{"compound": "SrRuPF", "space_group": "#129", "system": "(1 0 0) surface plane, d_slab = 8.0 Å", "method": "r²SCAN", "DOS near E_F (about ±0.2 eV) [states/eV per atom]": 0.302}
{"compound": "LaPd5Ag2", "space_group": "I4/mmm", "system": "(100) surface, 6.2 Å film", "method": "AM05", "DOS near E_F (about ±0.2 eV) [states/eV per atom]": 0.389}
{"compound": "Pd3Se8", "space_group": "#148", "system": "Ni_Pd defect, 1 out of 9", "method": "HSE06", "remark": "doubtful: it includes the strain energy of another functional's geometry", "ΔE_sub [eV]": 0.27}
{"compound": "FeIn2Se4 (iron diindium tetraselenide)", "space_group": "#121", "system": "(1 0 1) surface plane, d_slab = 5.1 Å", "method": "r²SCAN", "VBM depth below vacuum [eV]": 5.23}
{"compound": "Ti2AlN", "space_group": "#160", "system": "Vac_Ti⁰ defect (site 2 of 2), 28-atom supercell, elemental reference states", "method": "LDA", "remark": "doubtful: it includes the strain energy of another functional's geometry", "E_form [eV]": 3.90}
{"compound": "KNaNbOF5", "space_group": "#129", "method": "r²SCAN", "lattice parameter a [Å]": 5.900, "unit-cell edge length c [Å]": 8.486, "expt.": "a = 5.914, c = 8.511 Å (single crystal, 100 K, single-crystal X-ray diffraction)"}
{"compound": "Ti2MoC3", "space_group": "#62", "system": "(0 0 1) surface plane, d_slab = 4.6 Å", "method": "HSEsol", "work function φ [eV]": 4.28}
{"compound": "ZrCrB", "space_group": "#129", "system": "Vac_Zr⁰ defect, simulation box of 24 atoms", "method": "GGA-PBEsol", "remark": "doubtful", "net spin magnetic moment per cell [Bohr magnetons]": 0.641}
{"compound": "RhCu2Al3", "space_group": "P4/mmm", "method": "GGA-PBEsol", "DOS near E_F (about ±0.2 eV) [states/eV per atom]": 0.352, "second-order elastic constant C11 [GPa]": 159.7, "second-order elastic constant C12 [GPa]": 162.7, "second-order elastic constant C13 [GPa]": 128.8, "second-order elastic constant C33 [GPa]": 216.8, "second-order elastic constant C44 [GPa]": 100.9}
{"compound": "Cu3AuAg2In4Sn2", "space_group": "#42", "method": "GGA-PBEsol", "atomic volume [Å³ per atom]": 20.4}
{"compound": "La3AgAl3Ge2", "space_group": "#189", "system": "(10-10) surface plane, d_slab = 12.6 Å", "method": "HSE06", "work function φ [eV]": 2.39}
{"compound": "Cd3STe2", "space_group": "#156", "system": "(11-20) surface plane, d_slab = 6.6 Å", "method": "r2SCAN+D3(BJ)-ATM", "conduction band minimum below the vacuum level [eV]": 3.74}